{"formula": "GaN: GaN with 1 C, 1 Mg and 1 H added, and 2 Ga removed, in charge state +1, structure 0a5aba", "xc": "Our DFT code (PBEsol)", "energy relative to the starting structure [eV]": -1.78}
{"formula": "Mg1 O1", "xc": "r²SCAN", "volume [Å³ per atom]": 9, "experiment": "volume 9.33 Å³/atom (diffraction)"}
{"formula": "Al1 B1 Mg2 O5", "sg": "Pbam", "xc": "r²SCAN", "enthalpy of formation [eV per atom]": -3.0}
{"formula": "CuCr2O7", "sg": "C2/c", "xc": "r²SCAN+U", "calculated direct gap Eg^dir [eV]": 1.28}
{"formula": "tellurium–aluminum complex in a silicon layer of thickness 4 µm and dopant density 5×10¹⁴ cm⁻³", "xc": "PBE plus HSE06's difference at one k-point, with HSE06 band edges", "VBM-referenced energy of the first level [eV]": 0.984, "energy of the last level below the conduction-band edge [eV]": 0.171}
{"formula": "U3Si", "sg": "Pm-3m", "xc": "GGA-PBE", "enthalpy of formation [eV per atom]": -0.2, "experiment": "U3Si (I4/mcm): formation enthalpy -0.239 eV/atom (298 K)"}
{"formula": "Na1 P1 Pt3 (201) surface", "sg": "P4/nmm", "xc": "r²SCAN", "γ_surf [J/m^2]": 1.1}
{"formula": "Me2BSMe at 450 °C", "xc": "Our DFT code (PBE-D3)", "ΔEr on the oxide surface [eV]": -0.36, "log10 of the oxide selectivity": -0.05, "log10 of the precursor exposure needed to coat the hole, in Pa·s": 4.30, "log₁₀ of the coated fraction of the slower-reacting surface": -0.03}
{"formula": "Al1 Ga3 O6", "sg": "R3", "xc": "HSE", "calculated direct gap Eg^dir [eV]": 5.40, "calculated band-gap energy (incl. SOC) [eV]": 5.21, "experiment": "Al0.5Ga1.5O3 (alloy, monoclinic beta, C2/m): band gap 5.15 eV (film, XPS energy loss onset)"}
{"formula": "N5 Ta3", "sg": "Cmcm", "xc": "HSE", "calculated bandgap [eV]": 2.3}
{"formula": "Ca3 Nd1 Ni4", "sg": "R-3m", "xc": "a learned potential, on slabs that it relaxed and DFT didn't", "area-weighted surface energy of the Wulff shape (MLIP-relaxed slabs, no DFT relaxation) [J/m^2]": 0.77, "area fraction of the dominant facet family in the Wulff shape (MLIP-relaxed slabs, no DFT relaxation) [%]": 45, "equilibrium crystal shape (ECS) flatness (slabs relaxed by ML potential, not DFT)": 2.14, "Wulff shape elongation (MLIP-relaxed slabs, no DFT relaxation)": 1, "sphericity of the equilibrium crystal shape from slabs relaxed with a machine-learning potential rather than DFT": 0.86}
{"formula": "Cu1 Pd1 Pt1", "sg": "I4mm", "xc": "r²SCAN", "bulk modulus B [GPa]": 205}
{"formula": "defect chalcopyrite ZnGa₂Te₄", "xc": "r²SCAN", "volume [Å³ per atom]": 31}
{"formula": "Ba2 O6 Te1 Zn1", "sg": "Fm-3m", "xc": "r²SCAN+rVV10", "ρ [g cm⁻³]": 7.00, "energy relative to competing phases [meV atom⁻¹]": -59, "cohesive energy (E_coh) [eV per atom]": 4.87}
{"formula": "Si: the Si(001) surface with 1 Br, 1 P and 1 Si added, structure e689e5", "xc": "Our DFT code (PBEsol)", "energy relative to the starting structure [eV]": 0.07}
{"formula": "Ac1 Cu2 Ir3", "sg": "P6/mmm", "xc": "GGA-PBE", "net magnetization [Bohr magnetons per atom]": 0.0}
{"formula": "H2N–Si–O–Si–H dimers at +1.5% strain", "xc": "VASP (PBE, initial state)", "O 1s CLS [eV]": -0.30, "N 1s CLS [eV]": -0.31, "left-atom Si 2p BE shift [eV]": 0.57, "ΔBE(Si 2p, right atom) [eV]": 0.49}
{"formula": "Th3Ni3Sb4", "sg": "I-43d", "case": "(110) surface, no spin", "xc": "r²SCAN+rVV10", "work function Φ [eV]": 4.2}
{"formula": "Rh3 Te1", "sg": "I4/mmm", "case": "spin polarization neglected", "xc": "r²SCAN", "ρ [g cm⁻³]": 9.41, "cohesive energy (E_coh) [eV per atom]": 4.79, "Fermi-level density of states [per eV per atom]": 1.261}
{"formula": "Os2 Y1 (111) surface", "sg": "Fd-3m", "xc": "GGA-PBE", "work function Φ [eV]": 2.7}
{"formula": "Al2 Co1 Cu1 Pt4", "sg": "Amm2", "xc": "r²SCAN", "net magnetization [Bohr magnetons per atom]": 0.3}
{"formula": "BaHgF4", "sg": "R-3m", "xc": "r²SCAN", "volume [Å³ per atom]": 17}
{"formula": "chalcopyrite BeSiN₂", "xc": "HSE", "calculated bandgap [eV]": 4.9}
{"formula": "CsCl-type NiIn (221) surface", "case": "spin polarization neglected", "xc": "r²SCAN+rVV10", "γ_surf [J/m^2]": 1.5}